First-principles data

According to PBEsol, Zr4Mo3 in I4/mmm has a V/N of 19 A^3/atom. According to PET-OMat-S (machine-learned potential), UGeSe in I4/mmm (+0.5% uniaxial strain along [001]) has a V/N of 22 A^3/atom. Experimentally, unstrained UGeSe (I4/mmm) has a volume of 21.87 Å³/atom (diffraction). At the PET-OMAD-S (machine-learned potential) level, Au7Al in I4/mmm shows a V/N of 17 A^3/atom. According to r²SCAN, Mg3CdHf4Ni6 in Pm has a V/N of 16 A^3/atom. At the r²SCAN level, RuIrNi2Al4 in Pmm2 (+0.75% biaxial strain in the (001) plane) shows a V/N of 13 A^3/atom. According to r²SCAN, Sn2BiScSe2S3 in Cm (+3.6% biaxial strain in the (001) plane) has a V/N of 29 A^3/atom. At the SevenNet-0 (machine-learned potential) level, RbPtO6I in P-31c shows a V/N of 17 A^3/atom. According to MACE-MPA-0 (machine-learned potential), δ-Pd2Al3 in P-3m1 has a V/N of 16 A^3/atom. At the HSE06+D3 level, POBr3 in Pmn21 shows a V/N of 35 A^3/atom. Experiment gives POBr3 (Pnma) a volume of 29.13 Å³/atom (diffraction). At the PET-MAD-S 1.6 (machine-learned potential) level, Si5Ge3C2 in Cm (at 3 GPa) shows a V/N of 16 A^3/atom. At the PBEsol level, Al3B2Sb5 in I-4m2 (-1.5% biaxial strain in the (001) plane) shows a V/N of 24 A^3/atom. According to MS-PBEl, AgInSn in R3m has a V/N of 23 A^3/atom. At the PET-OMat-S (machine-learned potential) level, NiTaMo4 in Cmmm shows a V/N of 16 A^3/atom. At the r²SCAN level, In5N2As3 in Imm2 shows a V/N of 22 A^3/atom. According to r²SCAN+rVV10, Zr4MnPd3 in P4/mmm has a V/N of 18 A^3/atom. At the LDA level, ScGaAlN3 in P3m1 shows a V/N of 9 A^3/atom.